Simulation summary

1. KHCO3 (P1): PBEsol theoretical bandgap energy 4.93 eV
2. triclinic CsBiRe2O9 (cesium bismuth rhenium oxide) (#2): r²SCAN, of the electrons alone, at long wavelengths refraction index 1.774, birefringence 0.040
3. monoclinic Ba2FeIO6 (#8): r2SCAN formation energy from the elements -1.84 eV atom⁻¹
4. orthorhombic Rb2ScInO4 (rubidium scandium indium oxide) (#51): r2SCAN magnetic moment 0.00 μ_B/atom
5. orthorhombic NdGaSb2 (neodymium gallium antimonide) (#20): PBEsol, quasi-harmonic to first order PBEsol coefficient of linear thermal expansion (CLTE) at 300 K, averaged over the three axes 12.3 ppm/K, mean linear CTE (300–1000 K, PBEsol) 12.6 ppm/K, average Grüneisen parameter at 300 K (PBEsol) 1.54, isochoric thermal pressure coefficient at 300 K calculated with the PBEsol functional 2.41 MPa/K
6. hexagonal GdCo3B2 (gadolinium cobalt boride) (#191): PBEsol, at 300 K with vibrations atomic volume at 300 K with phonon contributions (PBEsol) 10.71 Å³/atom; vs expt.: volume 11.15 Å³/atom (diffraction)
7. hexagonal Sc2HfO (scandium hafnium oxide) (#194): r2SCAN magnetic moment 0.00 μ_B/atom
8. NaCl-type SeZn: r²SCAN+rVV10 crystal density 6.47 g/cm³, cohesive energy 2.74 eV atom⁻¹, DOS(EF) 0.233 per eV per atom; vs expt.: SeZn (F-43m): cohesive energy 2.58 eV per atom (printed per chemical bond, four bonds per atom pair); SeZn (zincblende, F-43m): density 5.27 g/cm³
9. monoclinic FO2V (#9): r2SCAN optical permittivity ε_opt 5.16
10. orthorhombic perovskite CaO3Ti: r²SCAN+U harmonic CV per unit volume at 298 K from r2SCAN with a Hubbard U correction 2.89 MJ/(m³·K)
11. cubic SrAuAl intermetallic (#198): anisotropic Eliashberg theory in r²SCAN Tc within anisotropic Migdal-Eliashberg theory at the r2SCAN level 0.0 K
12. tetragonal KN6Rb (#125): r2SCAN atomic volume 17.4 Å³/atom
13. calciotantite (CaO11Ta4), at: M: r²SCAN, harmonic softest optical mode frequency at the Γ point (r2SCAN, negative for an unstable mode) 63 1/cm, largest vibrational wavenumber at the Brillouin-zone centre (r2SCAN, LO shift omitted) 904 1/cm, lowest wavenumber of the cell-doubling phonons calculated with r2SCAN (negative if imaginary) 40 1/cm, phonon ω_min (r2SCAN, negative if imaginary, else 0) 0 1/cm, highest lattice vibrational frequency from the r2SCAN meta-GGA 913 1/cm, centre of gravity of the r²SCAN vibrational density of states 374 1/cm
14. kyawthuite (BiO4Sb): HSE06 theoretical minimum direct band gap 4.41 eV, theoretical Eg (with SOC) 4.11 eV
15. Na2BaUOS4 (Imm2): PBEsol, harmonic lowest Γ-point optical phonon frequency (PBEsol, negative if imaginary) 31 1/cm, GGA-PBEsol frequency of the top Gamma-point phonon excluding the LO shift 417 1/cm, lowest cell-doubling zone-boundary phonon frequency from PBEsol (imaginary frequencies given as negative) -29 1/cm, PBEsol minimum phonon frequency ω_min (negative if imaginary, otherwise set to 0) -29 1/cm, maximum lattice vibrational frequency at the PBEsol level 587 1/cm
16. hexagonal BrCsI3 (#187): r²SCAN+rVV10 optical transmission window width above the lowest-energy plasmon 1.67 eV, spectral bandwidth of optical hyperbolicity 4.06 eV, C* (CIE L*C*h) 1, CIE 1976 lightness (L*) 68, redness (a*) 0.00, b* (yellowness/blueness) 1
17. BaSrO2 (R-3m): r2SCAN crystal density 5.57 g/cm³, E_compound − E_competing phases 23 meV/atom, cohesive energy 5.22 eV atom⁻¹
18. tetragonal MgPd6PbB (magnesium palladium lead boride) (#129): a learned potential, at 300 K with vibrations, on a structure that the potential relaxed and DFT didn't volume at 300 K from a machine-learned potential including vibrational effects 14.99 Å³/atom
19. Er3CuSiS7 (P63): r²SCAN+rVV10 (remark: without LO-TO splitting) ω_max(Γ) 566 1/cm
20. orthorhombic BBrSe (#62): r²SCAN+D4 atomic volume 25.5 Å³/atom
21. cubic Ba2CdBi intermetallic (#225): r2SCAN crystal density 6.37 g/cm³, E_compound − E_competing phases 134 meV/atom, cohesive energy 2.60 eV atom⁻¹, DOS(EF) 0.96 per eV per atom
22. BaSi2 (P6/mmm): r²SCAN, from the optical spectrum Drude plasma frequency 5.27 eV
23. tetragonal Ag2CuTaSe4 (silver copper tantalum selenide) (#111): r2SCAN magnetic moment 0.00 μ_B/atom
24. D023-Ga3Zr (#139): r2SCAN logarithmic moment ω_log of the Eliashberg spectral function at the r2SCAN level 15.8 meV, r2SCAN-calculated λ × mean-squared phonon energy 92 meV²
25. CaCl (P4/nmm): r2SCAN crystal density 1.86 g/cm³, E_compound − E_competing phases 197 meV/atom, cohesive energy 3.54 eV atom⁻¹, DOS(EF) 0.38 per eV per atom
26. monoclinic GeS2Sr (#12), temperature: 300: Boltzmann equation in PET-MAD (on a structure that the potential relaxed and DFT didn't) phonon mean free path at which the normalized cumulative κL reaches 0.5 (BTE with an MLFF, T = 300 K) 25.4 nm
27. tetragonal CsTiCuAs2 (cesium titanium copper arsenide) (#119), non-spin-polarized: r2SCAN atomic volume 25.7 Å³/atom
28. cubic Mg3Ni20P6 (magnesium nickel phosphide) (#225): r²SCAN, from the Fermi surface direction-averaged plasma frequency 1.16 eV
29. hexagonal RbLiPb2Te3 (rubidium lithium lead telluride) (#187): r²SCAN+rVV10 crystal density 6.11 g/cm³, E_compound − E_competing phases 26 meV/atom, cohesive energy 3.10 eV atom⁻¹
30. orthorhombic CsLi4Cl5 (cesium lithium chloride) (#26): r2SCAN crystal density 2.39 g/cm³, E_compound − E_competing phases 13 meV/atom, cohesive energy 3.45 eV atom⁻¹
31. orthorhombic SrPdIn4 intermetallic (#63): r²SCAN, for the best-conducting or the mean polarisation ħω_p of the lowest plasmon (most conductive polarisation or polarisation average) 11.37 eV
32. ScHfN2 (R-3m): r2SCAN crystal density 9.10 g/cm³, E_compound − E_competing phases -3 meV/atom, cohesive energy 7.10 eV atom⁻¹, DOS(EF) 0.22 per eV per atom